Simulation summary

When FePt (P4/mmm) is measured, the volume is 13.80 Å³/atom (diffraction). According to DFT (PBEsol), FePt (R-3m) (no spin) has a V/N of 12.7 A^3/atom. At the DFT (LDA) level, rhombohedral TiVCN (R3m) shows a mean density of states in a window of roughly ±0.2 eV centred on EF of 0.426 states/eV per atom and a mean Fermi velocity ⟨vF⟩ of 4.214 10⁵ m/s. At the DFT (PBEsol) level, rhombohedral YLu2ScO6 (R3) (+1% biaxial strain in the (11-20) plane, other dimensions held) shows a theoretical band gap Eg of 4.05 eV. According to DFT (PBEsol), hexagonal Pd2Ge (P-62m) (+3% biaxial strain in the (0001) plane) has a strain perpendicular to the (0001) plane of -5.595 %. At the DFT (PBE) level, rhombohedral Pb5S2Se3 (R-3m) shows an enthalpy of formation of -0.56 eV/atom. At the SevenNet-l3i5 (machine-learned potential) level, tetragonal Co3Pt2Pd (P4/mmm) (-1.6% uniaxial strain along [110]) shows a uniaxial stress σ (positive in tension) of -1.801 GPa. According to DFT (PBEsol), SnCdS2 (P4/mmm) has a ρ_calc of 5.680 g/cm^3, an avg. NN distance rNN of 2.782 Å, an a of 3.939 Å, a length of lattice vector c of 5.563 Å and a Sn-site bond length averaged over the 6 nearest neighbours of 2.784 Å. According to RPBE, tetragonal HfZrO4 (I41/a) (remark: doubtful: it includes the strain energy of another functional's geometry) has an enthalpy of formation of -3.31 eV/atom.